Simulation summary

## CaGeRhSi₂ (space group I4mm)
PBEsol results
room-temperature resistivity: 35.8 uOhm cm

## CuInPt₂ (space group I4/mmm)
r2SCAN results
room-temperature resistivity: 3.6 uOhm cm

## Ge₂Si₄Ta₂Zr (space group C222)
PBEsol results
room-temperature resistivity: 16.3 uOhm cm

## Ag₂Cu (space group I4/mmm)
PBEsol results
room-temperature resistivity: 2.3 uOhm cm

## ordered Ta₀.₅Nb₀.₅Co₃ (space group P4/mmm)
r2SCAN results
room-temperature resistivity: 10.2 uOhm cm

## Mo₄Rh (space group R3̄m)
r2SCAN results
room-temperature resistivity: 37.7 uOhm cm

## ordered MoGe₀.₅Si₁.₅ (space group P4/mmm)
PBEsol results
room-temperature resistivity: 17.4 uOhm cm

## AgNi₂Sn₂ (space group P3m1)
r2SCAN results
room-temperature resistivity: 10.3 uOhm cm

## NbPt₃W₂ (space group P4/mmm)
r2SCAN results
room-temperature resistivity: 21.3 uOhm cm

## HfN₆Nb₂Zr₃ (space group P6̄m2)
PBEsol results
room-temperature resistivity: 37.5 uOhm cm

## Mg3AuGa3Ge2 (space group P-62m)
PBEsol results
room-temperature resistivity: 21.9 uOhm cm

## SrCu2SiAs (space group I4mm), on the lattice of SrPd2SiAs
r2SCAN results
room-temperature resistivity: 27.5 uOhm cm

## AlCHfNb (space group P6₃mc)
PBEsol results
room-temperature resistivity: 17.8 uOhm cm

## molybdenum (space group Im3̄m), uniaxial [110] strain of -0.5%
PBEsol results
room-temperature resistivity: 5.2 uOhm cm
expt.: unstrained Mo (bcc, Im-3m): resistivity 5 μΩ cm (298 K)

## MgPdPtSn (space group F4̄3m), fixed MgPtPdAl cell
r2SCAN results
room-temperature resistivity: 7.8 uOhm cm

## ScRh2Ag (space group P4/mmm)
r2SCAN results
room-temperature resistivity: 30.0 uOhm cm

## AuGeSc (space group P6₃mc), ε = +1% along [112̄0], all other strain components zero
PBEsol results
remark: doubtful
room-temperature resistivity: 55.8 uOhm cm
expt.: unstrained AuGeSc (P63mc): resistivity 60 μΩ cm (polycrystal, 300 K)

## In (space group I4/mmm), +2% uniaxial strain along [001]
r2SCAN results
room-temperature resistivity: 9.8 uOhm cm
expt.: unstrained In (I4/mmm): resistivity 8.8 μΩ cm (295 K, as compiled by Gall)

## SrSn (space group Cmcm)
PBEsol results
room-temperature resistivity: 42.2 uOhm cm

## Hf₂N₄VZr (space group Pmm2), fixed Hf₂ZrTaN₄ cell
PBEsol results
room-temperature resistivity: 56.5 uOhm cm

## VZnZr₂ (space group P4/mmm), fixed Ti₂VZn cell
r2SCAN results
room-temperature resistivity: 56.5 uOhm cm

## Sc3S2 (space group R-3m), +2.4% uniaxial strain along [0001], other dimensions held
PBEsol results
room-temperature resistivity: 91.8 uOhm cm

## EuGe2-type barium silicide, under +5.4% shear between [0001] and [11̄00]
r2SCAN results
room-temperature resistivity: 33.6 uOhm cm

## YCu3Ge (space group P4mm), on the lattice of YPt3Ge
r2SCAN results
room-temperature resistivity: 75.7 uOhm cm